Calculated properties

Calculations on InCsSe2 in C2/c, no. 15 with r²SCANh yield a volume of 38.4 Å3/atom.

Calculations on LiNa5O3 in C2/m, no. 12 with PBE yield a volume of 13.6 Å3/atom.

In experiments on UOTe (P4/nmm), the density is 10.55 g/cm³ (tetragonal). With PBE, we obtain for UOTe in P4/nmm a volumetric mass density of 9.47 g/cm^3, an E_hull (compound itself excluded from the hull) of -52 meV atom⁻¹, a cohesive energy of the solid of 5.95 eV atom⁻¹ and a DOS at the Fermi level of 1.92 per eV per atom.

In the lab, CaSiO3 (P-1) shows a volume of 13.36 Å³/atom (diffraction). Calculations on CaSiO3 in I4/mcm with r2SCAN yield a volume of 9.1 Å3/atom.

Calculations on YBr in P4/nmm, no. 129 with r²SCAN+rVV10 yield a magnetization M of 0.00 μB/atom.

Calculations on KRu2P2 in I4/mmm with r2SCAN yield a formation energy per atom of -0.74 eV atom⁻¹.

With r2SCAN, we obtain for TlMn4P3 in P4/mmm, no. 123 a magnetization M of 0.00 μB/atom.

With HSE06, we obtain for Sr2SBr2 in P6_3mc, no. 186 a calculated direct gap Eg^dir of 5.12 eV.